{"formula": "C12H12S4", "sg": "P2_1/c, no. 14", "case": "at 1 GPa", "xc": "r2SCAN+D3(BJ)", "lowest zone-center optical phonon frequency (negative if imaginary) [1/cm]": 23.56}
{"formula": "Al1 Cu4 Ir2", "sg": "C2/m, no. 12", "xc": "PBEsol", "calculated electronic band gap [eV]": 0.00}
{"formula": "C6 Cr1 Si4 Zr1", "sg": "Pmm2, no. 25", "case": "-1% uniaxial strain along [001]", "xc": "SCAN", "magnetization M [μB/atom]": 0.16}
{"formula": "C3H7NO2Te", "sg": "P2_12_12_1, no. 19", "xc": "LDA", "calculated direct gap E_g,dir [eV]": 3.346}
{"formula": "Ge4 Si3", "sg": "C2/m, no. 12", "case": "at 1 GPa", "xc": "r²SCAN", "hole effective mass (harmonic mean over directions) [m_e]": 0.151}
{"formula": "Cl1 Sb1 Se1", "sg": "Cm, no. 8", "xc": "PET-OMAD-S+D3(BJ) (machine-learned potential)", "average volume per atom [Å^3/atom]": 25.9}
{"formula": "Ag4 Al1 Zn5", "sg": "P4/mmm, no. 123", "xc": "MS-B86bl", "remark": "doubtful: it includes the strain energy of another functional's geometry", "formation enthalpy [eV per atom]": -0.03}
{"formula": "ordered InTe0.5S0.5", "sg": "P4/mmm, no. 123", "xc": "r²SCAN", "average volume per atom [Å^3/atom]": 26.6}
{"formula": "TaMo7", "sg": "P4/mmm", "case": "-2.4% uniaxial strain along [110], other dimensions held", "xc": "PBEsol", "strain-induced change in total energy [meV/atom]": 14.49, "σ (uniaxial, tension positive) [GPa]": -12.45}
{"formula": "Y3ScO6", "sg": "R-3", "xc": "LDA", "average electron effective mass [m_e]": 0.55}
{"formula": "Al1 Y1 Zn1", "sg": "P6_3/mmc, no. 194", "case": "-1.2% biaxial strain in the (0001) plane", "xc": "SG4", "remark": "doubtful: the average over energy may be far from the value at the Fermi level itself, and can even change the other way", "DOS near E_F (about ±0.2 eV) [states/eV per atom]": 0.575}
{"formula": "FeBr3", "sg": "R-3", "case": "at 2 GPa", "xc": "r2SCAN+rVV10+SOC", "highest spin magnetic moment among all atomic sites [μ_B]": 3.858, "magnitude of the largest atomic orbital magnetic moment [μ_B]": 0.063, "experiment": "FeBr3 (R-3) at ambient pressure: ordered moment = 4.9 μB (single crystal, for Fe, 4.8 K, single-crystal neutron diffraction)"}
{"formula": "Cr3 Ga1", "sg": "Pm-3n, no. 223", "xc": "r²SCAN", "volumetric mass density [g cm⁻³]": 7.991, "mean nearest-neighbor separation [Å]": 2.339, "length of lattice vector a [Å]": 4.544, "mean Ga-site bond distance (CN = 12) [Å]": 2.540, "experiment": "a = 4.645 Å (Cr3Si type)"}
{"formula": "Cd2SnS3", "sg": "P-3m1", "xc": "optPBE-vdW", "formation enthalpy [eV per atom]": -0.62}
{"formula": "GaBSbAs", "sg": "Pmm2", "xc": "RPA@r2SCAN", "formation enthalpy [eV per atom]": 0.07}
{"formula": "Al3 As2 Sb1", "sg": "P-3m1, no. 164", "xc": "HSE06", "DOS near E_F (about ±0.2 eV) [states/eV per atom]": 0.246}
{"formula": "Bi2 Mn3 O2 Sr2", "sg": "I4/mmm, no. 139", "case": "spins ferromagnetic", "xc": "r²SCAN", "magnetization M [μB/atom]": 1.39}
{"formula": "Cs2 F6 Tc1", "sg": "P-3m1, no. 164", "xc": "r²SCAN", "average volume per atom [Å^3/atom]": 18.6, "experiment": "volume = 18.66 Å³/atom (200 K, diffraction)"}
{"formula": "Cd1 O4 Sn3", "sg": "I4mm, no. 107", "case": "at 2 GPa", "xc": "rVV10", "calculated electronic band gap [eV]": 0.64}
{"formula": "Mn4 Se8 Sn1", "sg": "R-3m, no. 166", "case": "no spin", "xc": "rMS-RPBEl", "remark": "doubtful: it includes the strain energy of another functional's geometry", "E − E_FM (FM-initialized reference) [meV per Mn atom]": 1477}
{"formula": "Ag1 Nb1 O4 Zn1", "sg": "I-4, no. 82", "xc": "SG4", "average electron effective mass [m_e]": 0.61}
{"formula": "graphite (C)", "sg": "P63/mmc", "case": "+0.75% uniaxial strain along [1-100]", "xc": "MS2", "reflectance at 589 nm [%]": 27.39, "real refractive index (589 nm)": 2.510, "Im(ñ) at 589 nm": 1.227, "real refractive index (193 nm)": 0.796, "Im(ñ) at 193 nm": 0.585, "experiment": "unstrained C (graphite, P63/mmc): refractive index = 2.52 (at 550 nm, ellipsometry)"}
{"formula": "Dy1 Ge2 Pd5", "sg": "Immm, no. 71", "xc": "PET-OMat-S (machine-learned potential)", "formation enthalpy [eV per atom]": -0.66}
{"formula": "BeZn2SeTe2", "sg": "P3m1", "xc": "PBEsol+U", "average electron effective mass [m_e]": 0.13}
{"formula": "Cu3ScAl2Se6", "sg": "C2", "xc": "r2SCAN+D3(BJ)", "average electron effective mass [m_e]": 1.26}
{"formula": "C6H11F6N2P", "sg": "P2_1/c, no. 14", "xc": "HSE06+D3(BJ)", "average volume per atom [Å^3/atom]": 9.7, "experiment": "volume = 9.88 Å³/atom (173 K, diffraction)"}
{"formula": "ordered Cs0.25Rb0.25K0.5Cl", "sg": "P2/m, no. 10", "xc": "r²SCAN", "average volume per atom [Å^3/atom]": 35.2}
{"formula": "Ta1 V8", "sg": "I4/mmm, no. 139", "case": "+1.5% biaxial strain in the (001) plane", "xc": "r²SCAN", "remark": "doubtful", "strain-induced change in total energy [meV/atom]": 5.001}
{"formula": "Fe7Ni", "sg": "Pmmm", "case": "-1.5% biaxial strain in the (001) plane", "xc": "r²SCAN", "magnetization M [μB/atom]": 2.46}
{"formula": "Cu4 Mg1 Mn1 Zn2", "sg": "P4/mmm, no. 123", "xc": "r²SCAN", "calculated electronic band gap [eV]": 0.00}
{"formula": "Au1 O2 Rh1", "sg": "R-3m, no. 166", "case": "+3.6% shear strain between [1-100] and [0001]", "xc": "SCAN0", "threshold energy for strong absorption (10 per micrometer) [eV]": 3.462, "reflectance at 589 nm [%]": 25.88, "real refractive index (589 nm)": 3.071, "Im(ñ) at 589 nm": 0.000, "real refractive index (193 nm)": 2.360, "Im(ñ) at 193 nm": 2.266}
{"formula": "K2NiF4-type Ca2GeO4", "sg": "I4/mmm", "case": "+1.5% biaxial strain in the (001) plane, other dimensions held", "xc": "HSE06", "average electron effective mass [m_e]": 0.40}